Compound  Symmetry  System  Functional  Remark  Result  lab value
La47MgNi15O  Cm  -  DFT (r2SCAN)  the magnetic order is undecided  maximum local magnetic moment 0.10 μ_B; μ_0M_s 0.02 T; spin polarization ratio at the Fermi energy (absolute value) 2 %  -
PbAl2O4  Ama2  -  DFT (r2SCAN)  -  ρ 5.47 g/cc; energy above the convex hull of competing phases 17 meV atom⁻¹; E_coh per atom 5.75 eV/atom  PbAl2O4 (P21): density = 5640 kg/m³
HgZnBe2Te4  I-4  -  DFT (r2SCAN)  -  magnetization M 0.00 μ_B/atom  -
Th3Co3Sb4  I-43d  -  r²SCAN+rVV10  -  formation energy from the elements -0.72 eV/atom  -
Ag12Hg5PdGe6S24  P1  -  r²SCANh  -  theoretical band gap including spin-orbit coupling 1.11 eV; energy above the convex hull of competing phases 24 meV atom⁻¹  -
Al15CrN16  P3m1  interstitial hydrogen  DFT (r2SCAN)  may include the filling of a band  binding energy (BE) of one additional H atom -0.78 eV  -
C15 TiFe2  Fd-3m  -  DFT (r2SCAN)  -  shear modulus 90 GPa; modulus of elasticity 223 GPa  -
Bi3AsTe3  P21/m  -  r²SCAN+rVV10  -  incompressibility 29 GPa  -
ScFe4Co3  P4/mmm  (111) surface  DFT (r2SCAN)  -  surface energy σ 2.22 J m⁻²  -
Ta3N5  Cmcm  -  DFT (r2SCAN)  -  theoretical direct band gap 1.84 eV  -
LiCaSb  F-43m  -  r²SCAN+rVV10  -  magnetization M 0.00 μ_B/atom  -
Hf3N4  Pnma  -  DFT (r2SCAN)  -  mean atomic volume 11.7 Å³ per atom  Hf3N4 (I-43d): volume = 10.75 Å³/atom (diffraction)
Ti8Pt8Si7Sb  F-43m  -  DFT (r2SCAN)  -  ρ 9.09 g/cc; E_coh per atom 5.92 eV/atom; total density of states (TDOS) at EF 0.404 per eV per atom  -
LiNb8O16  P-1  -  r²SCANh  -  ρ 5.88 g/cc; energy above the convex hull of competing phases 56 meV atom⁻¹  -
(100)-oriented NiGaSn surface  F-43m  without spin polarization  DFT (r2SCAN)  -  work function φ 4.34 eV  -
RuSi2  C2/m  -  DFT (r2SCAN)  -  ρ 6.25 g/cc; energy above the convex hull of competing phases 73 meV atom⁻¹; E_coh per atom 5.70 eV/atom; total density of states (TDOS) at EF 0.16 per eV per atom  -
ThB2C2  P4/mbm  (001) surface  DFT (r2SCAN)  on the Th side of (001), next to Th  kinetic barrier to dissociative adsorption of CH4 gas with the r2SCAN meta-GGA 0.49 eV; r2SCAN activation energy for dissociation of adsorbed CH4 0.57 eV; transition-state (TS) energy for CH4 splitting at the r2SCAN level 0.49 eV; energy of dissociatively adsorbed CH4 with adjacent fragments, using the r²SCAN functional -1.55 eV  -
LaH3  Pm-3m  -  hybrid DFT (HSE06)  -  formation energy from the elements -0.23 eV/atom  -
Hf2Ni8ZnP  Pmmm  -  DFT (PBEsol)  -  ρ 10.33 g/cc; energy above the convex hull of competing phases 86 meV atom⁻¹; total density of states (TDOS) at EF 0.67 per eV per atom  -
TlIn3P4  P-43m  -  G0W0 with spin-orbit coupling  -  theoretical bandgap 0.74 eV  -
TlBi15O8F32  P1  -  G0W0@r²SCAN (with r²SCAN's spin-orbit coupling added)  -  theoretical smallest direct gap from G0W0 with spin-orbit coupling 4.98 eV; theoretical minimum direct gap minus fundamental gap from G0W0 with spin-orbit coupling 0.01 eV  -
CaScSb  P4/nmm  -  DFT (PBEsol)  -  mean atomic volume 26.4 Å³ per atom  -
Cr4ZrN5  I4/m  -  DFT (r2SCAN)  -  formation energy from the elements -1.02 eV/atom  -
Ag4PbCd2SnS8  P-4  -  hybrid DFT (HSE06)  -  theoretical bandgap 0.89 eV  -